Calculations on the (11-20) surface of MnHgTe2 in R3m (6.8 Å film) with DFT (PBE) (remark: not the ground state) yield a largest spin moment on one atom of 4.197 μB.
With DFT-LDA, we obtain for trigonal InAl2AsSb2 (11-20) in P3m1, no. 156 (8.7 Å film) (remark: doubtful: it includes the strain energy of another functional's geometry) a surface energy of 0.6 J/m2.
With r2SCAN+rVV10, we obtain for tetragonal WGe2 (100) in I4/mmm, no. 139 (8.3 Å film) a calculated band gap of 0.0 eV.
With MACE-MPA-0 (machine-learned potential), we obtain for Lu_V in hexagonal Ca3VCAs2 in P-6m2, no. 187 (1 in 4) a substitution energy of -2.2 eV.
Calculations on hexagonal FeCo3 in P-6m2, no. 187 with r2SCAN meta-GGA yield a calculated band gap of 0.0 eV.
With DFT (PBEsol), we obtain for monoclinic Ga2O3 (100) (11.9 Å film) an electron affinity of 4.9 eV. Measurements on it find an electron affinity of 4 eV (single crystal, (100) face, photoemission spectroscopy).
Calculations on the (10-10) surface of anti-CdI2-type Ti2O in P-3m1 (15.5 Å film) with DFT-LDA yield a calculated band gap of 0.0 eV.
Calculations on orthorhombic Cs3BrI2 in Cmmm, no. 65 with HSE06+D3(BJ) yield a calculated widest gap near the Fermi level of 4.995 eV and a calculated gap between filled and empty levels of 4.995 eV.